FeNbS$_3$ (P2$_1$/m) | r²SCAN+rVV10 | bulk modulus: 38 GPa
ordered InAs$_{0.875}$P$_{0.125}$ (F$\bar{4}$3m), N interstitial | r²SCAN+rVV10 | binding energy of one added N atom: -2.12 eV | volume that one added N atom takes up: 13.6 Å³ | change of the cell's net moment with one N atom added: 1 μB
CdAlBO4 (Pnma) | G0W0 with spin-orbit coupling | theoretical band gap: 5.8 eV
ZrGe$_2$ (Cmcm), (021) surface | DFT (r2SCAN) | surface energy: 1.1 J/m2
K4Hf5O12 (P-3m1) | DFT (r2SCAN) | electronic permittivity by r2SCAN: 3.67
K$_8$Li$_8$Pb$_7$GeF$_{48}$ (P312) | PBE0 | formation energy: -2.5 eV/atom
SnNbO$_4$ (Cm), Cu interstitial | the study of a defect in HSE06 (with r²SCAN's lattice and size correction) | defect's deepest level by HSE06, from the nearer band edge: 0.98 eV
Ag8Bi7MoF32 (C2/m) | Slack's formula on r²SCAN's elastic constants | lattice thermal conductivity at 300 K by Slack's formula: 0.4 W/(m K)
Sc2Pd5Ge3 (Cmc21) | DFT (r2SCAN) | density: 8.52 g/cm³ | energy above competing phases: 46 meV/atom | cohesive energy: 4.77 eV/atom | states at Fermi level: 0.52 per eV per atom
RbYTe2 (P63/mmc) | DFT (r2SCAN) | magnetic moment: 0.0 μB/atom
Ba6PtTi5O18 (P3m1), (10-10) surface | r²SCAN+rVV10 (remark: about 1.7 eV more on a face of like energy) | semilocal electron affinity: 1.77 eV | semilocal ionisation energy: 4.04 eV
Al$_2$BiP (I$\bar{4}$2d), Cd interstitial | r²SCAN+rVV10, against HSE06's band edges | defect's donor level, below the conduction-band bottom: 0.45 eV | defect's deepest level, from the nearer band edge: 0.69 eV
Sm$_3$Co$_2$Ge$_3$ (Cmcm) | DFT (r2SCAN) | shear modulus: 56 GPa | Young's modulus: 138 GPa
ilmenite-type CoTiO$_3$ | DFT (r2SCAN) | elongation of the equilibrium shape: 1 | flatness of the equilibrium shape: 1.47 | mean surface energy of the equilibrium shape: 1.103 J/m² | formation energy of a 5 nm particle: -2.375 eV per atom | sphericity of the equilibrium shape: 0.92
Co$_2$CuSnGe (P$\bar{6}$m2) | r²SCAN+rVV10 | largest atomic moment: 1.41 μB | magnetisation: 0.00 T | size of the spin polarisation at Fermi level: 0.00 % | lead of parallel spins over the best other order: -25 meV per magnetic atom
MnCo$_2$Al$_4$ (R$\bar{3}$m) | DFT (r2SCAN) | energy of the cheapest swap of two unlike atoms: 1.25 eV
Zr$_6$Ru$_7$Al$_{16}$ (Fm$\bar{3}$m), (100) surface | r²SCAN+rVV10 | surface energy: 2.3 J/m2
Zn$_2$SiO$_4$-II | hybrid DFT (HSE06) | theoretical least direct gap: 4.85 eV [observed: Zn2SiO4 (willemite, R-3): band gap = 5.4 eV]
Cs2RuO4 (Pnma) | hybrid DFT (HSE06) | theoretical least direct gap: 2.70 eV | theoretical band gap with spin-orbit coupling: 2.68 eV
Cu3Pb (P63/mmc) | DFT (r2SCAN) | density: 10.76 g/cm³ | energy above competing phases: 184 meV/atom | cohesive energy: 3.44 eV/atom | states at Fermi level: 0.27 per eV per atom
B2 CoAl (Pm$\bar{3}$m) | DFT (r2SCAN) | theoretical band gap: 0.0 eV [observed: band gap = 0 eV (metallic, no gap)]
A15 V$_3$Si (Pm$\bar{3}$n) | r²SCAN+rVV10 | density: 5.91 g/cm³ | energy above competing phases: -39 meV/atom | cohesive energy: 5.42 eV/atom | states at Fermi level: 1.21 per eV per atom [observed: density = 5.74 g/cm³ (cubic)]
Cu$_{15}$Al$_4$Ge (P4/mmm) | DFT (r2SCAN) | mean energy of a set of vacancies: 0.63 eV
Tl$_7$CuSn$_8$P$_8$S$_{32}$ (P1) | HSEsol | magnetic moment: 0.0 μB/atom
HeTi$_{36}$ (P$\bar{6}$m2), without spin polarization | DFT (r2SCAN) | formation energy: 0.1 eV/atom
LaIrSi$_3$ (I4mm), (112) surface | DFT (r2SCAN) | surface energy: 1.4 J/m2
HgFe$_2$O$_4$ (Fd$\bar{3}$m) | r²SCAN+U+rVV10 | shear modulus: 42 GPa | Young's modulus: 116 GPa
Mn$_3$Co$_4$Si (I4/mmm), (100) surface | DFT (r2SCAN) | adsorption energy of F by r2SCAN: -1.441 eV
Sb(N$_3$)$_3$ (R$\bar{3}$), (20$\bar{2}$5) surface | r²SCAN+rVV10 | surface energy: 0.2 J/m2
CaPdPb (Pnma) | DFT (r2SCAN) | volume: 24 Å³/atom [observed: CaPdPb (P-62m): volume = 23.00 Å³/atom (diffraction)]
Ba$_2$CoO$_4$ (P2$_1$/c) | DFT (r2SCAN) | largest atomic moment: 2.90 μB | magnetisation: 0.00 T | lead of parallel spins over the best other order: -12 meV per magnetic atom [observed: ordered moment = 2.69 μB (monoclinic, single crystal, for Co, 5 K, single-crystal neutron diffraction)]
LuAlO3 (Pnma) | hybrid DFT (HSE06) | complexity factor of the holes in HSE06: 0.9 | hole mass in HSE06, in the lightest direction: 1.47 mₑ | hole mass in HSE06, in the heaviest direction: 3.65 mₑ | least vertical distance from the holes' band to the next, near its edge, in HSE06: 0.05 eV | assured complexity factor of the holes in HSE06: 0.9 | assured density-of-states mass of the holes in HSE06: 2.08 mₑ